Computed values

[LDA] Cu2SiS2Te (Imm2), at 8 GPa: calculated VBM–CBM gap = 0.61 eV
[PBEsol] ferroelectric orthorhombic ZrO2: calculated VBM–CBM gap = 3.86 eV [measured: ZrO2 (P21/c): band gap = 5.5 eV]
[r2SCAN] CdHgS2 (P3m1, no. 156), 4 + 4 superlattice: calculated VBM–CBM gap = 0.39 eV
[PET-OMAD-S (machine-learned potential)] Ga4BP4Sb (R3m, no. 160), at 3 GPa (remark: without LO-TO splitting): ω_max(Γ) = 585 cm⁻¹
[vdW-DF] KBiTi2O6 (Pmm2, no. 25): calculated min. direct gap = 3.258 eV [measured: K0.5Bi0.5TiO3 (alloy, P4mm): optical gap = 3.01 eV (ceramic, direct, (αhν)^2 plot, UV-visible Tauc plot)]
[LDA] hcp Fe: density of states within about 0.2 eV of the Fermi energy = 1.131 states/eV per atom, average electron speed at the Fermi level = 3.958 10⁵ m/s
[r2SCAN+D3(BJ)-ATM] MgHg2ZnSe4 (R3m, no. 160): formation enthalpy = -0.67 eV/atom
[LDA] In2Se (P-3m1, no. 164), -1% biaxial strain in the (11-20) plane: V/N = 25.6 A^3/atom